Simulation summary

Calculations on Al4SbAs3 (P-43m) with PBE yield a formation energy per atom of -0.40 eV atom⁻¹.

Calculations on RuTiLa2O6 (P4/mmm) (at 8 GPa) with PBEsol yield an electronic density of states near the Fermi level (within about 0.2 eV) of 0.286 states/eV per atom.

Calculations on MoWS2Se2 (P-6m2) with rev-vdW-DF2 yield a mean atomic volume of 19.5 Å^3/atom.

With PBE, we obtain for Ca2CuS3 (P-6) a density of 2.401 g cm⁻³, an average nearest-neighbor distance ⟨dNN⟩ of 2.398 Å, a lattice parameter a of 6.827 Å, a c of 4.110 Å and an average Ca-site bond length (first coordination sphere) of 2.802 Å.

With MACE-MPA-0 (machine-learned potential), we obtain for C14 Laves phase Fe2Ti (+2% uniaxial strain along [11-20]) an energy relative to the unstrained structure of 2.871 meV/atom and a uniaxial stress (+ tensile, − compressive) of 3.602 GPa.

Calculations on Sn3CdO4 (Cm) with HSE06@PBE yield a calculated direct band gap of 1.637 eV.

Calculations on Bi3Se4 (R-3m) (+1.6% uniaxial strain along [11-20], other dimensions held) with revPBE+D3(BJ) yield a calculated bandgap energy of 0.00 eV.

Calculations on Ag3PS3 (R3c) with PET-OMat-S (machine-learned potential) yield a formation energy per atom of -0.11 eV atom⁻¹.

Calculations on CrZrN2 (P-6m2) with r²SCAN (remark: not the ground state; doubtful: it includes the strain energy of another functional's geometry) yield a formation energy per atom of -1.22 eV atom⁻¹.

Calculations on a two-dimensional crystal of Hf2SSe3 with r²SCAN yield an average nearest-neighbor distance ⟨dNN⟩ of 2.602 Å, a geometric thickness (center to center of the outermost atoms) of 3.141 Å, a lattice parameter a of 6.466 Å, a length of lattice vector b of 7.468 Å and an average nearest-neighbor distance at the 6-coordinate Hf site of 2.638 Å.

With HSE06@PBE, we obtain for wurtzite GaN (P63mc) (+0.75% biaxial strain in the (0001) plane) a calculated direct band gap of 3.128 eV. Experimentally, unstrained GaN (wurtzite, P63mc) has a band gap of 3.3 eV.

Calculations on PtGe (platinum monogermanide) (F-43m) (at 4 GPa) with r²SCAN yield a mean atomic volume of 20.9 Å^3/atom. As measured, PtGe (Pnma) at ambient pressure has a volume of 16.14 Å³/atom (diffraction).

With PET-OMAD-S (machine-learned potential), we obtain for MoW (C2/m) (+1.5% uniaxial strain along [010], other dimensions held) an energy relative to the unstrained structure of 4.337 meV/atom and a uniaxial stress (+ tensile, − compressive) of 5.914 GPa.

Calculations on Nb4N2O (P-6m2) with MS2 yield a calculated bandgap energy of 0.00 eV.

Calculations on PtNi4Cu5 (P4/mmm) with PBEsol yield a min. optical phonon freq. at Γ (imag. as negative) of 74.40 cm^-1.

With PET-OMAD-S (machine-learned potential), we obtain for pyrite-type platinum diantimonide a GH of 51.25 GPa, an isotropic Young's modulus in the Voigt–Reuss–Hill (VRH) scheme of 132.6 GPa, a second-order elastic constant C11 of 184.2 GPa, a second-order elastic constant C12 of 68.21 GPa, a second-order elastic constant C44 of 47.19 GPa and a ν (Hill average) of 0.293. As measured, it has a C11 of 260 GPa (pyrite, single crystal, 298 K, ultrasonic pulse-echo), a C12 of 68 GPa (pyrite, single crystal, 298 K, ultrasonic pulse-echo) and a C44 of 59 GPa (pyrite, single crystal, 298 K, ultrasonic pulse-echo).

Calculations on RuZr2N3 (P-3m1) with PBE yield an electronic density of states near the Fermi level (within about 0.2 eV) of 0.347 states/eV per atom.

With LDA, we obtain for Ni3Mo3Ge2Si (P-6) a formation energy per atom of -0.32 eV atom⁻¹.

Calculations on willemite-II Si3N4 (I-43d) with PBE yield a K0 of 251 GPa. Measurements on Si3N4 (phase not stated) find a bulk modulus of 235 GPa (ceramic).

With AM05, we obtain for double perovskite Ba2NiMoO6 (Fm-3m) a largest local spin magnetic moment μ_spin of 1.539 μB. Measurements on it find an ordered moment of 2.04 μB (for Ni, neutron powder diffraction).

With r²SCAN, we obtain for rock-salt InN (Fm-3m) a mean atomic volume of 12.6 Å^3/atom. Measurements on InN (P63mc) find a volume of 15.39 Å³/atom (diffraction).

Calculations on Al2NP (P3m1) with MACE-MPA-0+D3(BJ) (machine-learned potential) yield a formation energy per atom of -0.81 eV atom⁻¹.

With LDA, we obtain for AlGa (P4/mmm) (at 2 GPa) a mean atomic volume of 15.8 Å^3/atom.

With HSE06@PBE, we obtain for rutile GeO2 (P42/mnm) (started as Pnnm) a calculated direct band gap of 3.418 eV. As measured, it has a band gap of 4.6 eV (rutile, single crystal, spectroscopic ellipsometry).

Calculations on nickeline (nickel arsenide) with PBE yield an electronic density of states near the Fermi level (within about 0.2 eV) of 0.553 states/eV per atom and an avg. Fermi velocity vF of 5.819 10⁵ m/s.

Calculations on CdZnSe2 (P-4m2) (+2% biaxial strain in the (001) plane) with PBEsol yield a hole effective mass (harmonic mean over directions) of 0.179 m₀, an energy relative to the unstrained structure of 3.344 meV/atom and a direction-averaged in-plane stress σip (positive for tension) of 1.099 GPa.

Calculations on RuCo (P3m1) with r2SCAN+rVV10 (remark: doubtful: it includes the strain energy of another functional's geometry) yield a formation energy per atom of 0.19 eV atom⁻¹.

With PBE, we obtain for KNbO3 (potassium niobate) (Amm2) (+4.5% shear strain between [001] and [010]) an average nearest-neighbor distance ⟨dNN⟩ of 2.076 Å, a minimum distance from K to its nearest neighbors of 2.771 Å and a maximum distance from K to its first-shell neighbors of 3.055 Å.

Calculations on HgLiB2C2 (P-3m1) (at 8 GPa) with LDA yield an electronic density of states near the Fermi level (within about 0.2 eV) of 0.243 states/eV per atom.

Calculations on PtRuSr (Imma) with SevenNet-0 (machine-learned potential) yield a GH of 40.96 GPa and an isotropic Young's modulus in the Voigt–Reuss–Hill (VRH) scheme of 111.5 GPa.

Calculations on NaCdO2 (P4/mmm) with PBEsol yield a K0 of 102 GPa.

Calculations on Na4ZnPAs (R3m) with HSE06@PBE yield a calculated direct band gap of 1.476 eV.